DFT results

BaYCuSe3 in Cmcm, no. 63 was studied in HSE06, where its calculated energy band gap equals 1.8 eV.
Na2CdS2 in Ibam, no. 72 was studied in HSE06, where its calculated energy band gap equals 2.7 eV.
Within HSE06, KPb in I41/acd, no. 142 is found to have a calculated energy band gap of 0.8 eV.
TmTaC2 in R-3m, no. 166 was studied in r²SCAN (remark: 4f levels left out), where its calculated energy band gap equals 0.0 eV.
Within HSE06, CuIn2PS2 in I-4m2, no. 119 is found to have a calculated energy band gap of 1.0 eV.
Within DD-r2SCANH with spin-orbit coupling, BaTe3O8 in P42/m, no. 84 is found to have a calculated energy band gap of 4.4 eV.
Within evGW0, BaY2Se4 in Pnma is found to have a calculated energy band gap of 3.0 eV.
Within HSE06 with spin-orbit coupling, Si2SeS in P21/m is found to have a calculated energy band gap of 0.0 eV.
PaRu2Ga in P4/mmm, no. 123 was studied in r²SCAN, where its calculated energy band gap equals 0.0 eV.
Within r2SCAN+rVV10, ThNbC2 in R-3m is found to have a calculated energy band gap of 0.0 eV.
Within DD-RSH-CAM with spin-orbit coupling, Cd2SnSe4 in I-4, no. 82 is found to have a calculated energy band gap of 1.9 eV.
Within r2SCANh, α-rubidium azide is found to have a calculated energy band gap of 5.5 eV.
Within r²SCAN, Er2Mn2Si2C in C2/m, no. 12 (remark: 4f levels left out) is found to have a calculated energy band gap of 0.0 eV.
Within HSE06, ordered Ga0.5Al1.5O3 in P-1, no. 2 is found to have a calculated energy band gap of 5.8 eV. When Ga0.5Al1.5O3 (alloy, R-3c) is measured, the band gap is 7.88 eV (film, XPS energy-loss onset).
Within DD-RSH-CAM with spin-orbit coupling, YZnPO in R-3m is found to have a calculated energy band gap of 2.3 eV.
Within r²SCAN, Zr3TaC3N in R3m is found to have a calculated energy band gap of 0.0 eV.
Within HSE06, Ag2CdSiS4 in Pc, no. 7 is found to have a calculated energy band gap of 2.6 eV. When Ag2CdSiS4 (Pmn21) is measured, the band gap is 2.56 eV (powder, diffuse reflectance).
ScVO3 in Ibca, no. 73 was studied in HSE06, where its calculated energy band gap equals 2.5 eV.
Within HSE06, Cd2GeO4 in Imma is found to have a calculated energy band gap of 1.9 eV. As measured, Cd2GeO4 (Pnma) has a band gap of 3.15 eV (powder, photoelectrolysis spectra).
TbZrB4 in P6/mmm, no. 191 was studied in r²SCAN (remark: 4f levels left out), where its calculated energy band gap equals 0.0 eV.
palmierite-type barium orthovanadate was studied in r2SCANh, where its calculated energy band gap equals 5.2 eV. Experiment gives it a band gap of 3.8 eV (powder, diffuse reflectance).
CsTmS2 in R-3m, no. 166 was studied in rev-vdW-DF2 (remark: 4f levels left out), where its calculated energy band gap equals 2.0 eV.
K2HgSnSe4 in I-42m, no. 121 was studied in HSE06, where its calculated energy band gap equals 2.4 eV. In experiments on K2HgSnSe4 (tetragonal), the band gap is 2.01 eV.
Mg3TeSe2 in Cmc21 was studied in r2SCAN+rVV10, where its calculated energy band gap equals 3.1 eV.
Within HSE06, KTbZnTe3 in Cmcm, no. 63 (remark: 4f levels left out) is found to have a calculated energy band gap of 2.0 eV.
LiLaSe2 in R-3m, no. 166 was studied in HSE06, where its calculated energy band gap equals 2.5 eV.
Mg7SiN6 in Ibam, no. 72 was studied in r²SCAN, where its calculated energy band gap equals 2.2 eV.
K3InSb2 in Ibam, no. 72 was studied in r²SCAN, where its calculated energy band gap equals 1.2 eV.
YRh3In2 in P-3m1, no. 164 was studied in r²SCAN, where its calculated energy band gap equals 0.0 eV.
Within HSE06, Li4OsH6 in R-3c is found to have a calculated energy band gap of 4.0 eV.
Cd2SeS in P3m1 was studied in HSE06+D3, where its calculated energy band gap equals 1.8 eV.
Within an optimally tuned hybrid with spin-orbit coupling, chalcopyrite silver gallium telluride is found to have a calculated energy band gap of 1.2 eV. In the lab, it shows a band gap of 1.35 eV (chalcopyrite).